{"compound": "Heusler Co₂MnSn", "system": "sheared by +2.25% between the [110] and [001] axes", "method": "PET-OMat-S (machine-learned potential)", "energy difference ΔE with respect to the unstrained lattice [meV/atom]": 2.363, "σ_shear [GPa]": 2.494}
{"compound": "N₃YZr₂", "space_group": "I4/mmm", "method": "r²SCAN+SOC", "cell volume per atom [Å3/atom]": 12.8}
{"compound": "BaSrNb2O6", "space_group": "Fm-3m", "system": "at 5 GPa", "method": "hybrid DFT (HSE06)", "remark": "without LO-TO splitting", "highest-frequency Γ mode without LO–TO splitting [1/cm]": 764}
{"compound": "Al3BN2As2", "space_group": "Cm", "method": "DFT (r2SCAN)", "a [Å]": 12.48, "b lattice parameter [Å]": 3.411, "c-axis length [Å]": 5.893, "crystallographic density Dx [g/cm3]": 4.009, "average nearest-neighbour interatomic distance [Å]": 1.888, "interaxial angle β in the conventional cell [deg]": 117.1}
{"compound": "ZrCo3Al2", "space_group": "P4/mmm", "method": "SevenNet-0 (machine-learned potential)", "formation energy per atom [eV per atom]": -0.47}
{"compound": "Ge3Si3C2", "space_group": "R3m", "method": "HSE03", "computed VBM–CBM gap [eV]": 0.00}
{"compound": "trimolybdenum phosphide", "space_group": "Pm3̄n", "expt.": "Mo3P (I-42m): volume 14.46 Å³/atom (173 K, diffraction)", "method": "PET-MAD-S 1.6 (machine-learned potential)", "cell volume per atom [Å3/atom]": 14.3}
{"compound": "MgS₂SeZn₂", "space_group": "Imm2", "method": "DFT (PBEsol)", "bulk elastic modulus [GPa]": 66}
{"compound": "Pd3InCu2", "space_group": "P-3m1", "method": "DFT (PBEsol)", "lowest optical-branch frequency at the BZ center (negative for an imaginary mode) [1/cm]": 58.35, "phonon-limited in-plane resistivity ρab at 300 K [micro-ohm cm]": 7.408, "phonon contribution to the c-axis resistivity at 300 K [micro-ohm cm]": 6.795, "electron-phonon coupling parameter": 0.216, "300 K electron mean free path [nm]": 16.19}
{"compound": "ordered V₂Te₀.₅Se₀.₅", "space_group": "Imma", "method": "optB88-vdW", "average DOS within approximately ±0.4 eV of the Fermi level [states/eV per atom]": 0.839}
{"compound": "ScTiP2", "space_group": "I41/amd", "method": "DFT (PBEsol)", "c33 [GPa]": 301.7, "c44 [GPa]": 51.98, "isotropic Poisson ratio (VRH)": 0.242, "longitudinal wave velocity of the polycrystalline aggregate [km/s]": 7.619, "aggregate shear-wave velocity VS [km/s]": 4.448, "elastic Debye temperature θD [K]": 578.2}
{"compound": "CHf₂N₂Ta", "space_group": "I4mm", "system": "constrained to the Hf₂ZrCN₂ lattice", "method": "LDA (VWN)", "average DOS within approximately ±0.2 eV of the Fermi level [states/eV per atom]": 0.286}
{"compound": "magnesium boronitride", "space_group": "P6₃/mmc", "system": "+1% biaxial strain parallel to (112̄0), zero out-of-plane strain", "method": "vdW-DF2", "energy difference ΔE with respect to the unstrained lattice [meV/atom]": 1.771, "average in-plane stress (tensile positive) [GPa]": 2.318}
{"compound": "As₅B₂Ga₄Sb", "space_group": "P3m1", "method": "DFT (PBEsol)", "Voigt–Reuss–Hill shear modulus [GPa]": 51.12, "isotropic Young's modulus in the Voigt–Reuss–Hill (VRH) scheme [GPa]": 126.5, "c11 [GPa]": 150.0, "c12 [GPa]": 49.67, "c13 [GPa]": 32.30, "c33 [GPa]": 196.8}
{"compound": "NbTe₈VW₂", "space_group": "Imm2", "method": "DFT (r2SCAN)", "maximum local spin moment [μ_B]": 1.579}
{"compound": "Sb2O3", "space_group": "P31c", "expt.": "Sb2O3 (senarmontite, Fd-3m): band gap 4.2 eV", "method": "hybrid DFT (HSE06)", "computed VBM–CBM gap [eV]": 3.08}
{"compound": "ε-dititanium nitride", "method": "hybrid DFT (HSE06)", "remark": "without LO-TO splitting", "highest-frequency Γ mode without LO–TO splitting [1/cm]": 661}
{"compound": "CrB4", "space_group": "Immm", "system": "+1.6% biaxial strain in the (001) plane, other dimensions held", "method": "DFT (PBEsol)", "remark": "without LO-TO splitting", "highest-frequency Γ mode without LO–TO splitting [1/cm]": 941}
{"compound": "CdSe₃Zn₂", "space_group": "I2₁2₁2₁", "method": "DFT (PBEsol)", "cell volume per atom [Å3/atom]": 21.6}
{"compound": "AuPdRhZr", "space_group": "Pmmm", "system": "uniaxial [010] strain of +0.8%", "method": "SOGGA", "average DOS within approximately ±0.2 eV of the Fermi level [states/eV per atom]": 0.182, "average Fermi velocity [10⁵ m/s]": 3.787, "energy difference ΔE with respect to the unstrained lattice [meV/atom]": 0.618, "σ (uniaxial, tension positive) [GPa]": 1.602}
{"compound": "FeNbTa", "space_group": "Imma", "method": "vdW-DF-cx", "computed VBM–CBM gap [eV]": 0.00}
{"compound": "LaNiSc₂", "space_group": "P4mm", "method": "DFT (PBEsol)", "c13 [GPa]": 49.93, "c33 [GPa]": 70.81, "c44 [GPa]": 17.25, "direction-averaged Drude plasma frequency [eV]": 2.950, "ωp (basal plane) [eV]": 3.255, "Drude plasma energy ħω_p along the c axis [eV]": 2.218}
{"compound": "cubic strontium dichloride", "system": "(001) biaxial strain, ε = -4.5%", "expt.": "unstrained SrCl2 (Fm-3m): band gap 7.5 eV", "method": "HSE06@PBE", "computed VBM–CBM gap [eV]": 6.43}
{"compound": "BiSb₃SeTe₅", "space_group": "Pm", "method": "PET-OMat-S+D3(BJ) (machine-learned potential)", "bulk elastic modulus [GPa]": 35}